Formula & Symmetry & Case & Method & Remark & Result & experimental value \\
\hline
cubic SrTiO3 & Pm-3m & - & HSEsol & - & G (polycrystalline average) 131 GPa; E$_{iso}$ 325 GPa; aggregate Poisson's ratio 0.237; elastic constant C$_{11}$ 384 GPa; elastic constant C$_{12}$ 117 GPa; elastic constant C$_{13}$ 117 GPa & shear modulus = 115 GPa, Young's modulus = 285 GPa, Poisson's ratio = 0.237, C11 = 315.6 GPa (single crystal, 300 K), C12 = 105 GPa (cubic) \\
KTP-type rubidium titanyl arsenate & - & - & PBE0 & - & a 13.289 Å; unit-cell parameter b 6.696 Å; unit-cell parameter c 10.768 Å & a = 13.261, b = 6.679, c = 10.769 Å (295 K, diffraction, on the paper's own axes) \\
ceria (CeO$_2$) & - & - & PBEsol, harmonic, on the crystal relaxed again in that & - & highest zone-center phonon frequency with LO-TO splitting 531 cm^-1 & zone-centre LO phonon = 585 cm⁻¹ (fluorite) \\
Pb$_4$B$_2$O$_{10}$S & #14 & - & B3LYP & - & calculated E$_g$ (direct) 4.66 eV & band gap = 4.03 eV (monoclinic) \\
lacunar spinel V$_4$GaS$_8$ & #216 & - & DFT (PBEsol) & - & elastic constant C$_{33}$ 147 GPa; elastic constant C$_{44}$ 58.8 GPa; elastic constant C$_{66}$ 58.8 GPa & - \\
In$_2$Zn$_2$S$_5$ & #160 & - & r2SCAN meta-GGA & - & cell volume per atom 22.1 Å3/atom & volume = 22.00 Å³/atom (diffraction) \\
cubic scandium oxide & #206 & - & r2SCAN0 & of the electrons alone, at long wavelengths & refr. index 1.94; birefringence Δn 0.000 & refractive index = 1.9943 (single crystal, at 589.3 nm, small-prism refractometry) \\
Co$_3$Lu & #166 & - & MACE-MPA-0 (a learned potential that was trained on PBE), at its own relaxed structure and not DFT's & - & E$_f$ -0.24 eV atom⁻¹ & - \\
chalcopyrite FeAgSe$_2$ & - & - & OFR2 & in its own antiferromagnetic order & net spin moment 0.00 Bohr magnetons per atom & - \\
galena (lead sulfide) & #225 & - & HSE06 hybrid DFT & - & G (polycrystalline average) 33.1 GPa; E$_{iso}$ 83.3 GPa; aggregate Poisson's ratio 0.260; elastic constant C$_{11}$ 138 GPa; elastic constant C$_{12}$ 18.1 GPa; elastic constant C$_{13}$ 18.1 GPa & shear modulus = 33 GPa (cubic, polycrystal, 293 K), Young's modulus = 84 GPa (cubic, polycrystal, 293 K), Poisson's ratio = 0.27 (polycrystal, PECS sintered), C11 = 126.1 GPa (rock salt, 300 K), C12 = 29.8 GPa (galena, single crystal, 298 K) \\
RhSb3 & Im-3 & - & BEEF-vdW & - & E$_f$ -0.33 eV atom⁻¹ & formation enthalpy = -140 kJ/mol (give or take 0.022, by direct synthesis calorimetry) \\
LaCuOS & P4/nmm & - & vdW-DF-cx & - & a 3.952 Å; unit-cell parameter c 8.371 Å & a = 3.994, c = 8.521 Å \\
FeB-type PtY & - & - & DFT (PBE) & - & a 7.065 Å; unit-cell parameter b 4.529 Å; unit-cell parameter c 5.585 Å & - \\
MoSi2-type CuHf$_2$ & #139 & - & vdW-DF2 & - & E$_f$ -0.18 eV atom⁻¹ & - \\
samarium oxide (Sm$_2$O$_3$) & #12 & - & DFT (PBEsol) & - & E$_f$ -3.47 eV atom⁻¹ & formation enthalpy = -433.9 kcal/mol (monoclinic, 298.15 K) \\
calcium hexaboride (CaB$_6$) & #221 & - & r2SCAN0 & - & calculated E$_g$ (direct) 1.09 eV & band gap = 1.0 eV (at X point, approximate, ARPES) \\
HgCs$_2$Se$_2$ & #55 & - & r2SCAN meta-GGA & - & a 8.322 Å; unit-cell parameter b 10.465 Å; unit-cell parameter c 4.800 Å & a = 8.185, b = 10.33, c = 4.711 Å (single crystal, 100 K, single-crystal X-ray diffraction, on the paper's own axes) \\
gamma-Ge3N4 & Fd-3m & - & r2SCAN0 & - & calculated E$_g$ (direct) 4.65 eV & - \\
alpha-Sn$_2$Hg$_3$K$_2$S$_8$ & - & - & r2SCAN+rVV10, corrected for spin-orbit coupling & - & calculated E$_g$ (direct) 2.23 eV & - \\
KBO2 & R-3c & - & HSE06 hybrid DFT & - & cell volume per atom 14.6 Å3/atom & volume = 14.37 Å³/atom (diffraction) \\
thorium oxysulfide (ThOS) & #129 & - & HSE06 hybrid DFT & - & cell volume per atom 17.6 Å3/atom & volume = 17.62 Å³/atom (100 K, diffraction) \\
tetragonal bismuth oxybromide & - & - & r2SCAN+rVV10 & - & calculated E$_g$ (direct) 2.74 eV & smallest direct gap = 3.0 eV (293 K, optical absorption) \\
nickel tungstate (NiWO$_4$) & #13 & - & PBE+D3 & in its own antiferromagnetic order & net spin moment 0.00 Bohr magnetons per atom & - \\
half-Heusler LiCdP & F-43m & - & r2SCAN+D3 & - & E$_f$ -0.58 eV atom⁻¹ & - \\
CuAu-type IrNb & - & - & HSEsol & - & cell volume per atom 15.3 Å3/atom & volume = 15.66 Å³/atom (diffraction) \\
rutile tin dioxide & - & single point on the r2SCAN geometry & RPA & from white Sn & E$_f$ -1.95 eV atom⁻¹ & formation enthalpy = -580.7 kJ/mol (tetragonal, 298 K) \\
Pb$_2$NbO$_8$Se$_2$Cl & #4 & - & revPBE+D3 & D3 may have made this false & E$_f$ -1.40 eV atom⁻¹ & - \\
Ba$_4$Ge$_3$S$_9$Cl$_2$ & #173 & - & rVV10 & - & E$_f$ -1.48 eV atom⁻¹ & - \\
ZrO2 & P42/nmc & - & HSEsol & - & a 3.565 Å; unit-cell parameter c 5.133 Å & a = 3.592, c = 5.179 Å (diffraction) \\
osmium tetroxide (OsO$_4$) & #15 & - & PET-OMATPES (a learned potential that was trained on r2SCAN), at its own relaxed structure and not DFT's & - & E$_f$ -0.89 eV atom⁻¹ & formation enthalpy = -394.1 kJ/mol \\
rock-salt ytterbium monosulfide & - & - & optB86b-vdW & the same as without the splitting, since it is a metal in optB86b-vdW & highest zone-center phonon frequency with LO-TO splitting 232 cm^-1 & zone-centre LO phonon = 272 cm⁻¹ (IR) \\
monoclinic gallium telluride & - & - & vdW-DF3-opt2 & - & longitudinal acoustic velocity (v$_L$) 2.88 km s⁻¹; shear sound velocity 1.68 km s⁻¹; Θ$_D$ 169 K & Debye temperature = 158 K (monoclinic) \\